Calculated properties

MnFeGe2 in P4/mmm, P4/mmm order with 67% unlike pairs | DFT (PBEsol) | volume 11.8 Å³/atom
GeBi2Te4 in R-3m, under biaxial strain of -1% in the (10-10) plane | hybrid DFT (HSE06) | theoretical band gap 0.94 eV [measured: unstrained GeBi2Te4 (trigonal, R-3m): band gap = 0.19 eV]
SiO2 (silicon dioxide) in P212121 | DFT (PBEsol) | lattice constant a 7.036 Å | lattice constant b 7.134 Å | lattice constant c 7.135 Å | density 2.229 g/cm³ | mean distance to the nearest neighbour 1.620 Å | shortest distance from O to its first shell of neighbours 1.620 Å [measured: a = 7.09, b = 7.22, c = 7.3 Å (diffraction, on the paper's own axes), density = 2.239 g/cm³ (β-tridymite, 428 K)]
Mo3Co2NiSi3 in P3m1 | WC | theoretical band gap 0.00 eV
NbPd2Au in R-3m, on the lattice of VPd2Au | DFT (r2SCAN) | elastic constant C13 171.6 GPa | elastic constant C33 415.9 GPa | elastic constant C44 65.28 GPa | Poisson's ratio (Hill average) 0.386 | longitudinal speed of sound in a polycrystal 4.891 km/s | transverse speed of sound in a polycrystal 2.108 km/s
ZnIrBa2Se6 in Fm-3m | DFT (r2SCAN) | density of states within about 0.2 eV of the Fermi level 1.410 states/eV per atom | elastic constant C11 77.66 GPa | elastic constant C12 50.71 GPa | elastic constant C44 -3.12 GPa
Li2MgSiSe4 in I-42m | DFT (PBEsol) | bulk modulus 38 GPa
zinc-blende magnesium selenide, under +2.25% shear between [001] and [110] | GLLB-SC | electron effective mass 0.24 m_e